DFT results

Within r2SCAN+U, monoclinic Li4CrVO6 (space group C2) is found to have a mean atomic volume of 8.2 A^3/atom.
Within r2SCAN, cubic SnSF (space group P2_13) is found to have a mean atomic volume of 19.2 A^3/atom.
orthorhombic GeSb2O5 (space group Cmc2_1) was studied in r2SCANh, where its mean atomic volume equals 14.4 A^3/atom.
Within r2SCAN, tetragonal Li2MgMn3GeAs2 (space group P4/nmm) is found to have a mean atomic volume of 17.4 A^3/atom.
monoclinic Li3MgHf12N16 (space group C2/m) was studied in r2SCAN, where its mean atomic volume equals 11.1 A^3/atom.
trigonal Sn3AsTe2 (space group P-3m1) was studied in PBEsol, where its mean atomic volume equals 28.0 A^3/atom.
Within r2SCAN+rVV10, tetragonal ZnGa2SnAs4 (space group I-42m) is found to have a mean atomic volume of 23.7 A^3/atom.
Within r2SCAN, La3Lu5Pd4 (space group Pmm2) is found to have a mean atomic volume of 26.6 A^3/atom.
cubic Ba2HfNbO6 (space group Fm-3m) was studied in r2SCAN, where its mean atomic volume equals 14.2 A^3/atom.
Within r2SCAN, Y3CuSnS7 (space group P63) is found to have a mean atomic volume of 21.4 A^3/atom.
Zn4H2SeBr4 (space group Cmc21) was studied in HSE06, where its mean atomic volume equals 27.9 A^3/atom.
orthorhombic Ag2HPO4 (space group Pmn2_1) was studied in r2SCAN, where its mean atomic volume equals 12.4 A^3/atom. Experimentally, Ag2HPO4 (P3112) has a volume of 12.46 Å³/atom (diffraction).
rhombohedral YZrNbB6 (space group R3m) was studied in r2SCAN, where its mean atomic volume equals 10.4 A^3/atom.
Within r2SCAN, L12 TiAl3 (space group Pm-3m) is found to have a mean atomic volume of 15.5 A^3/atom.
Within r2SCAN, monoclinic LiY2S3 (space group C2/m) is found to have a mean atomic volume of 20.5 A^3/atom.
Within r2SCAN, Hf2TaAl (space group Cmcm) is found to have a mean atomic volume of 19.2 A^3/atom.